Computed values

Na3CaYSe4 (P-43m), neutral Ca-on-Y antisite, 36-atom cell, from the pure elements by r2SCAN meta-GGA => E_form 1.89 eV
Hf6C5 (C2/m) by DFT (PBE) => average volume per atom 13.7 Å^3/atom
ordered Sc0.5Ga0.5N (P3m1), (11-20) facet, 8.5 Å thick layer by DFT (PBE) => computed band gap Eg 1.76 eV
BiCuSeO (P4/nmm), (100) surface, 5.9 Å film by DFT (PBE) => average nearest-neighbor distance ⟨dNN⟩ 2.315 Å, slab thickness between the outermost nuclei 4.518 Å, shortest interatomic distance 2.185 Å
WMo2 (Fmmm) by DFT (PBE) => average volume per atom 15.9 Å^3/atom
W4S3Se3Te2 (P3m1), Bi substituting for Te (site 1 of 2), 1 in 6 by r2SCAN+D3(BJ) => lattice parameter a 3.291 Å, c-axis length 26.41 Å, average distance from the impurity site to the 3 nearest atoms 2.894 Å, per-atom volume change ΔV/V0 0.042 %
ordered Mg0.75Cd0.25O (Pm-3m) by DFT (PBE) => density 4.725 g/cc, average nearest-neighbor distance ⟨dNN⟩ 2.221 Å, lattice parameter a 4.442 Å, mean Cd–neighbor distance (6 nearest neighbors) 2.221 Å, mean Mg–neighbor distance (6 nearest neighbors) 2.221 Å
Si5P6O25 (R-3), V_Si× center (site 3 of 3), pure-element reservoirs, 36-atom supercell by MACE-MPA-0+D3(BJ) (machine-learned potential) => E_form 14.52 eV
indium monotelluride, free-standing 2D crystal by DFT (PBEsol) => lattice parameter a 4.289 Å, thickness excluding van der Waals radii 5.539 Å
Pb3GeSn2 (Imm2), (010) surface, 20.9 Å film by PBE+D3(BJ) => D(E) averaged from about 0.2 eV below to about 0.2 eV above EF 0.271 states/eV per atom
orthorhombic zinc silicon nitride, (100) facet, 10.5 Å thick layer by HSE06@PBE => electron affinity (EA) 3.04 eV
WNiSi (Amm2), Au_Ni center (next to 6 Si), dopant: Au, 25% by r2SCAN meta-GGA => D(E) averaged from about 0.4 eV below to about 0.4 eV above EF 0.579 states/eV per atom
NaAgO2 (C2/m), (100) facet, 11.2 Å thick layer by DFT (PBEsol) => electron affinity (EA) 4.87 eV
TiNbSi4 (F222), (110) facet, 8.4 Å thick layer by r2SCAN+rVV10 (remark: doubtful: it includes the strain energy of another functional's geometry) => specific surface energy 2.69 J/m2
MoVS3Te (Pm), free-standing 2D crystal, 1-layer by r2SCAN meta-GGA => net magnetization 0.16 μB per atom
calcite calcium carbonate (R-3c), Li_i× center, pure-element reservoirs, 40-atom supercell by MS2 (remark: doubtful: it includes the strain energy of another functional's geometry) => E_form 0.91 eV
3R-tungsten disulfide, free-standing 2D crystal, 5L by PBE+D3(BJ) (remark: doubtful) => E_vac − E_VBM 4.84 eV [experimental value: WS2 (R3m): ionisation energy = 5.74 eV (film, 1 layer)]
Pt2Si3 (P63/mmc), V_Pt× center, 30-atom supercell by DFT (PBEsol) => D(E) averaged from about 0.4 eV below to about 0.4 eV above EF 0.258 states/eV per atom
RuCoPdNiSi8 (Cm) by DFT (PBE) => D(E) averaged from about 0.4 eV below to about 0.4 eV above EF 0.291 states/eV per atom
ordered ScTa0.5Nb0.5O4 (Cm) by DFT-LDA (remark: doubtful) => average electron effective mass 1.91 m_e
SnSi5C6 (P3m1), Si_Sn× center, pure-element reservoirs, 48-atom supercell by r2SCAN+D3(BJ) (remark: doubtful: it includes the strain energy of another functional's geometry) => E_form -3.28 eV
willemite-II silicon nitride (I-43d), In_Si center, 1 in every 12 substituted by DFT (PBEsol) (remark: doubtful) => total spin moment per cell 0.000 Bohr magnetons, largest local magnetic moment (spin contribution) 0.000 Bohr magnetons
CoZnO2 (P-4m2) by DFT (PBEsol) => lattice parameter a 3.157 Å, c-axis length 4.584 Å
K2GeAs2 (C2/c), Sn substituting for As, 1 in 12 by DFT (PBE) => total spin moment per cell 1 Bohr magnetons, largest local magnetic moment (spin contribution) 0.162 Bohr magnetons
Sn2GeSi (R3m), (11-20) surface, 6.3 Å film, hydrogen-capped by DFT-LDA => electron affinity (EA) 3.82 eV
Ca4Cl5F3 (P-43m) by DFT (PBEsol) (remark: doubtful: the cell and its end members may not have kept one structure) => energy relative to the composition-weighted average of CaF2 and CaCl2 in their Fm-3m forms 177.7 meV/atom
RuIr (R-3m) by DFT (PBEsol) => formation energy from the elements -0.01 eV per atom
ordered Sn0.5Ge0.5 (R-3m), (0001) facet, d_slab = 21.2 Å, hydrogen termination by DFT (PBEsol) => vacuum work function 4.44 eV
ordered Mg0.6Cd0.4O (Immm), (010) facet, 6.7 Å thick layer by r2SCAN+D3(BJ)-ATM => computed Eg^dir 2.258 eV
InGa2AsSb2 (P3m1), (11-20) facet, 8.6 Å thick layer by DFT (PBEsol) => E_vac − E_VBM 4.69 eV
ordered Cd0.2Zn0.8S0.2Se0.8 (Imm2), (100) facet, 8.2 Å thick layer by PET-OMAD-S+D3(BJ) (machine-learned potential) => specific surface energy 0.65 J/m2
HfSn4S10 (C2/m) by DFT-LDA => computed band gap Eg 0.61 eV